## NiFeVO4 in #8
r2SCAN+U results
mean atomic volume: 10.5 A^3/atom

## Hg3S2Cl2 in #22
r²SCAN results
mean atomic volume: 28.5 A^3/atom
measured: Hg3S2Cl2 (I213): volume 25.52 Å³/atom (diffraction)

## Ba3Fe4O9 in #8
r2SCAN+U results
mean atomic volume: 17.9 A^3/atom

## FeF4 in P21/c
r2SCANh results
mean atomic volume: 12.5 A^3/atom